Compound	Symmetry	Case	observed	Method	Result
ordered Si<sub>0.5</sub>Sn<sub>0.5</sub>	P3m1	Co replacing Si (next to 1 Si and 3 Sn), on 1 of 12 sublattice sites	-	DFT (PBEsol)	unit-cell parameter a 4.113 Å; lattice parameter c 10.71 Å; average distance from the dopant site to its 4 nearest neighbors 2.345 Å; lattice volume change on a per-atom basis -2.244 %
HfCoNiSi<sub>2</sub>	I-4m2	-	-	DFT (PBE)	unit-cell parameter a 3.735 Å; lattice parameter c 9.695 Å; density 8.649 g/cc; mean distance to the closest neighbouring atom 2.382 Å; smallest interatomic separation 2.257 Å
BiSbSeTe<sub>2</sub>	-	As replacing Te (next to 2 Bi and 1 Sb) in a sheet, on 1 of 8 sublattice sites	-	DFT (PBE)	unit-cell parameter a 4.251 Å; b 7.366 Å; thickness t measured between outermost atomic centres 7.304 Å; average distance from the dopant site to its 3 nearest neighbors 2.799 Å; relative change in area per atom -1.548 %
Hg<sub>3</sub>S<sub>2</sub>Te	C2	Se replacing S, on 1 of 8 sublattice sites	-	PBE+D3(BJ)	unit-cell parameter a 7.693 Å; b 4.239 Å; lattice parameter c 9.723 Å; average distance from the dopant site to its 2 nearest neighbors 2.548 Å; lattice volume change on a per-atom basis 0.704 %
Co<sub>2</sub>NiAl	I4/mmm	-	-	DFT (PBEsol)	unit-cell parameter a 3.518 Å; lattice parameter c 7.070 Å; density 7.725 g/cc; mean distance to the closest neighbouring atom 2.488 Å; smallest interatomic separation 2.488 Å
Si<sub>3</sub>C<sub>5</sub>	P-43m	Al replacing C (next to 1 C), on 1 of 40 sublattice sites	-	DFT (PBEsol)	unit-cell parameter a 4.212 Å; average distance from the dopant site to its nearest neighbor 1.877 Å; lattice volume change on a per-atom basis 2.397 %
AlBNP	P-6m2	Pb replacing Al, on 1 of 9 sublattice sites	-	PBE+D3(BJ)	unit-cell parameter a 3.183 Å; lattice parameter c 6.482 Å; average distance from the dopant site to its 3 nearest neighbors 2.104 Å; lattice volume change on a per-atom basis 0.958 %
Cu<sub>2</sub>HgSnS<sub>4</sub>	I-42m	Sb replacing Sn, on 1 of 4 sublattice sites	-	DFT (PBE)	unit-cell parameter a 5.648 Å; lattice parameter c 11.11 Å; average distance from the dopant site to its 4 nearest neighbors 2.572 Å; lattice volume change on a per-atom basis 0.698 %
HfRe<sub>2</sub>	P6<sub>3</sub>/mmc	-	a = 5.239, c = 8.584 Å (C14)	DFT (PBEsol)	unit-cell parameter a 5.224 Å; lattice parameter c 8.562 Å; density 18.09 g/cc; mean distance to the closest neighbouring atom 2.721 Å; smallest interatomic separation 2.533 Å
BaPd<sub>2</sub>PSb	P4mm	-	-	DFT (PBE)	unit-cell parameter a 4.414 Å; lattice parameter c 6.106 Å; density 7.021 g/cc; mean distance to the closest neighbouring atom 2.713 Å; mean nearest-neighbour (NN) distance of antimony for a coordination number of 5 2.746 Å
2H delafossite AgAlO<sub>2</sub>	-	Sn replacing Al, on 1 of 8 sublattice sites	-	DFT (PBEsol)	unit-cell parameter a 2.921 Å; lattice parameter c 12.44 Å; average distance from the dopant site to its 6 nearest neighbors 2.053 Å; lattice volume change on a per-atom basis 4.927 %
PtAu<sub>2</sub>Cu<sub>9</sub>	P-3m1	-	-	DFT (PBEsol)	unit-cell parameter a 5.222 Å; lattice parameter c 6.387 Å; density 12.78 g/cc; mean distance to the closest neighbouring atom 2.591 Å; smallest interatomic separation 2.584 Å
Y2AlSi2	C2/m	under +1.5% of biaxial strain in the (001) plane	-	DFT (PBEsol)	unit-cell parameter a 7.066 Å; b 8.576 Å; lattice parameter c 4.109 Å
half-Heusler LiZnAs	F-43m	-	a = 5.94 Å (powder), density 4.58 g/cm³ (zincblende)	DFT (PBE)	unit-cell parameter a 5.972 Å; density 4.592 g/cc; mean distance to the closest neighbouring atom 2.586 Å; mean nearest-neighbour (NN) distance of arsenic for a coordination number of 8 2.586 Å
CdI2-type HfS<sub>2</sub>	-	-	a = 3.63, c = 5.86 Å (hexagonal)	PBE+D3(BJ)	unit-cell parameter a 3.607 Å; lattice parameter c 5.758 Å
Na<sub>6</sub>S<sub>2</sub>O<sub>8</sub>FCl	Fm-3m	Pb replacing Na, on 1 of 12 sublattice sites	-	DFT (PBEsol)	unit-cell parameter a 10.19 Å; average distance from the dopant site to its 5 nearest neighbors 2.644 Å; lattice volume change on a per-atom basis 2.824 %
ordered Sr<sub>0.5</sub>Ca<sub>0.5</sub>H<sub>2</sub>	P4/mmm	O replacing H, doped with 6.25% oxygen	-	DFT (PBEsol)	unit-cell parameter a 3.942 Å; lattice parameter c 5.605 Å; average distance from the dopant site to its 10 nearest neighbors 2.658 Å; lattice volume change on a per-atom basis -0.045 %
LiSi2N3	Cmc21	-	a = 9.213, b = 5.298, c = 4.78 Å (293 K, powder XRD, on the paper's own axes)	DFT (r2SCAN)	unit-cell parameter a 9.203 Å; b 5.280 Å; lattice parameter c 4.775 Å; density 3.009 g/cc; mean distance to the closest neighbouring atom 1.767 Å; smallest interatomic separation 1.678 Å
Ru2Br3I3	Amm2	Te substituting for I (site 2 of 2), 16.7% Te	-	PBE+D3(BJ)	unit-cell parameter a 6.021 Å; b 11.36 Å; lattice parameter c 6.649 Å; lattice volume change on a per-atom basis -0.952 %
CsCl-type MnZn	-	-	a = 3.07 Å (diffraction)	DFT (PBE)	unit-cell parameter a 3.018 Å
stannite Cu2HgGeS4	I-42m	under +1.5% of biaxial strain in the (001) plane	unstrained Cu2HgGeS4 (I-42m): a = 5.49 Å	DFT (PBEsol)	unit-cell parameter a 5.539 Å; lattice parameter c 10.24 Å
Ge<sub>7</sub>Si<sub>5</sub>	P3m1	Sb replacing Si (site 4 of 5), on 1 of 15 sublattice sites	-	DFT (r2SCAN)	unit-cell parameter a 3.950 Å; lattice parameter c 19.50 Å; average distance from the dopant site to its 4 nearest neighbors 2.626 Å; lattice volume change on a per-atom basis 1.928 %
BePdF<sub>6</sub>	R-3	Cu replacing Pd, on 1 of 4 sublattice sites	-	DFT (PBE)	unit-cell parameter a 4.835 Å; lattice parameter c 12.73 Å; average distance from the dopant site to its 6 nearest neighbors 1.968 Å; lattice volume change on a per-atom basis -0.091 %
MoH	P4<sub>2</sub>/mmc	F replacing H, doped with 6.25% fluorine	-	DFT (PBEsol)	unit-cell parameter a 2.959 Å; lattice parameter c 4.345 Å; average distance from the dopant site to its 4 nearest neighbors 2.145 Å; lattice volume change on a per-atom basis 2.899 %